LAK predicts that a free-standing 2D crystal of Bi2Sb2Te5Se (remark: doubtful: it includes the strain energy of another functional's geometry) has a mixing energy relative to isostructural BiSbTe3 and BiSbSe3 sheets of 6.767 meV per atom. HSE06 gives monoclinic Mn2P2As3BrCl2 (space group Cm) a net magnetization of 0.87 μ_B/atom. r²SCAN+D3(BJ)-ATM gives trigonal Hf2SSe2Te (space group P3m1) (remark: doubtful) an electronic density of states near the Fermi level (within about 0.4 eV) of 0.115 states/eV per atom. PW91 predicts that the (10-10) surface of hexagonal TiNiGa intermetallic (space group P-62m) (17.4 Å thin film) has an electronic density of states near the Fermi level (within about 0.2 eV) of 0.758 states/eV per atom. PBE gives a neutral missing Li atom (next to 3 Fe, 4 Li, 1 Mo and 5 P) in orthorhombic lithium molybdenum iron phosphide Li4MoFe3P4 (space group Amm2) (24-atom host supercell, chemical potentials taken from the elemental phases) an energy of formation of 1.48 eV. HSE06 gives a neutral missing Mg atom (site 6 of 6) in monoclinic ordered Mg3Sb0.5As1.5 (space group Cm) (calculated in a cell of 30 atoms) a calculated largest eigenvalue gap in the neighborhood of the Fermi level of 1.276 eV, a calculated energy separation between the highest filled and lowest empty states of 0.000 eV and a max. atomic spin moment m_s of 0.000 μB. HSE06@PBE gives SiMoN2H4 (space group Amm2) a calculated lowest direct bandgap of 2.864 eV. r2SCAN gives a free-standing 2D crystal of hexagonal MoSSe (space group P6_3mc) (N = 2 layers) (remark: doubtful) an electron affinity (EA) of 5.11 eV. PBE predicts that the (010) surface of TiO2 (space group Pnma) (9.4 Å film) has a surface energy of 0.48 J/m^2. Experimentally, TiO2 (rutile, P42/mnm) has a mean surface energy of 2.2 J/m² (anhydrous surface). LDA predicts that monoclinic Na2PS3(110) surface (space group C2/m) (16.7 Å thin film) has an ionization energy of 4.82 eV. PBEsol gives Al (space group Fm-3m) a volume per atom of 16.2 Å^3/atom. In experiments on Al (Fm-3m), the volume is 16.60 Å³/atom (diffraction). PET-OMAD-S (machine-learned potential) predicts that rhombohedral tin silicide Sn3Si4 (space group R3m) has a c44 of 16.00 GPa, a polycrystalline Poisson's ratio ν (Hill average) of 0.336 and a calculated Vickers hardness (empirical relation) of 3.237 GPa. r2SCAN gives the (010) surface of Zn5S3SeTe (space group Imm2) (5.9 Å film) an average nearest-neighbor distance of 2.343 Å, a height difference between the highest and lowest nuclei in the film of 4.686 Å and a smallest interatomic separation of 2.280 Å. PBE gives Ge2BiSbTe5 (space group Cm) (remark: doubtful: the gap is so narrow that the bands may be crossed or inverted) a calculated bandgap of 0.11 eV. r²SCAN+rVV10 predicts that a neutral Y-on-La antisite defect (site 2 of 3) in monoclinic lanthanum yttrium oxide La3YO6 (space group Cm) (30-atom host supercell, chemical potentials taken from the elemental phases) (remark: doubtful: it includes the strain energy of another functional's geometry) has an energy of formation of -0.58 eV. PBE predicts that a free-standing 2D crystal of trigonal ZrMoTeO8 (space group P3m1) (thickness 1 layer) (remark: doubtful) has an ionization energy of 9.11 eV.